In experiments on B2O3 (P3121), the volume is 9.05 Å³/atom (diffraction).
Q: What does PBE give for B2O3 (space group Pna2_1)?
A: The volume is 13.1 Å³/atom.

In the lab, WB (I41/amd) shows a density of 15.2 g/cm³ (298 K) and a cohesive energy of 7.73 eV per atom (tetragonal, atomization energy from thermochemical data at 298 K).
Task: estimate the PBE result for tetragonal WB.
Answer: density 15.42 g/cm³, energy above competing phases -57 meV/atom, cohesive energy 7.69 eV/atom and states at Fermi level 0.30 per eV per atom

Task: estimate the r2SCAN+U+rVV10 result for FeCrO4Br (space group Imm2).
Answer: density 3.55 g/cm³ and energy above competing phases 156 meV/atom

Q: What does PBE give for EuCr2B6 (space group Immm)?
A: The calculated band gap is 0.00 eV.

Q: What does r2SCAN+U+rVV10 give for Fe3NBr4 (space group P1)?
A: The density is 4.55 g/cm³.

Q: What does r2SCAN give for KNa2CuO2 (space group I4mm)?
A: The formation energy is -1.25 eV/atom.

Task: estimate the r2SCAN+D4 result for NH4PBr4 (space group C2/m).
Answer: volume 22.9 Å³/atom

Q: What does r2SCAN give for Ba2AlWO6 (space group Fm-3m)?
A: The formation energy is -2.92 eV/atom.

Q: What does r2SCAN give for NdRhAs (space group I41md)?
A: The density is 8.42 g/cm³ and the states at Fermi level is 0.473 per eV per atom.

In experiments on MgSO4 (orthorhombic), the density is 2.908 g/cm³ (calculated from unit cell, X-ray). In experiments on MgSO4 (phase not stated), the cohesive energy is 2708.1 kJ/mol (298.15 K, atomisation enthalpy at 298 K).
Q: What does r2SCAN give for beta-MgSO4?
A: The density is 2.93 g/cm³, the energy above competing phases is 5 meV/atom and the cohesive energy is 4.79 eV/atom.

Q: What does HSEsol give for HgBrF (space group Pnma)?
A: The volume is 24.8 Å³/atom.

Task: estimate the r2SCAN+D4 result for BiHg3Te4Br (space group P6_3mc).
Answer: magnetic moment 0.00 μB/atom